First-principles data

Ca2PdPt2Be [Pbcm] / r²SCAN / volume 17.3 Å³ per atom
Rb2Ba(O2)2 [Ibam] / r²SCAN / volume 19.9 Å³ per atom
AsO2 [Pnma] / r²SCANh / volume 13.9 Å³ per atom [measured: volume = 13.63 Å³/atom (diffraction)]
cubic Sr3BeO4 [P-43m, #215] / r²SCAN+rVV10 / volume 16.4 Å³ per atom
orthorhombic CdGaCrF5 [Pmmm, #47] / r²SCAN+U / volume 18.4 Å³ per atom
orthorhombic LaInO3 [Pnma] / HSE / volume 14.0 Å³ per atom [measured: volume = 13.97 Å³/atom (295 K, diffraction)]
cubic Ti3Rh [Pm-3n, #223] / GGA-PBE / volume 15.8 Å³ per atom
rhombohedral Ba2AcBiO6 [R-3, #148] / r²SCAN / volume 17.7 Å³ per atom
orthorhombic SrSi2 [Cmmm, #65] / r²SCAN / volume 23.0 Å³ per atom [measured: SrSi2 (P4332): volume = 23.04 Å³/atom (diffraction)]
rhombohedral CsSnCl3 [R-3c, #167] / GGA-PBE / volume 43.5 Å³ per atom [measured: CsSnCl3 (Pm-3m): volume = 33.35 Å³/atom (diffraction)]
hexagonal Zr5Pb3Te [P63/mcm, #193] / r²SCAN / volume 23.3 Å³ per atom
monoclinic NaLi3SiS4 [Cc, #9] / r²SCANh / volume 19.6 Å³ per atom
NaCo2SbO6 [Fdd2], no spin / r²SCAN+U / volume 10.7 Å³ per atom
tetragonal CsAuCl3 [P4/mbm, #127], NSP calculation / r²SCAN+rVV10 / volume 33.4 Å³ per atom [measured: CsAuCl3 (Fm-3m): volume = 28.61 Å³/atom (diffraction)]
orthorhombic InHfF7 [Amm2, #38] / HSE / volume 16.3 Å³ per atom
triclinic Mg(PO2F2)2·2H2O [P-1, #2] / r²SCAN+rVV10 / volume 10.5 Å³ per atom
tetragonal Ba2MnTaO6 [I4/mmm, #139] / r²SCAN+U / volume 13.5 Å³ per atom
orthorhombic RbMgSeBr [Pca21, #29] / r²SCAN / volume 34.9 Å³ per atom
Ta2Be3C4 [P63/mmc] / r²SCAN / volume 9.5 Å³ per atom
orthorhombic IrSeBr [Pnma, #62] / r²SCAN+rVV10 / volume 22.4 Å³ per atom
hexagonal Ti2TaC2 [P63mc, #186] / r²SCAN / volume 12.2 Å³ per atom
tetragonal NiF3 [I41/a, #88] / r²SCAN+U / volume 15.0 Å³ per atom
orthorhombic CN2S2Cl2 [Cmcm, #63] / r²SCAN+D4 / volume 19.7 Å³ per atom
tetragonal UAsS [P4/nmm, #129] / r²SCAN / volume 21.4 Å³ per atom [measured: volume = 20.18 Å³/atom (diffraction)]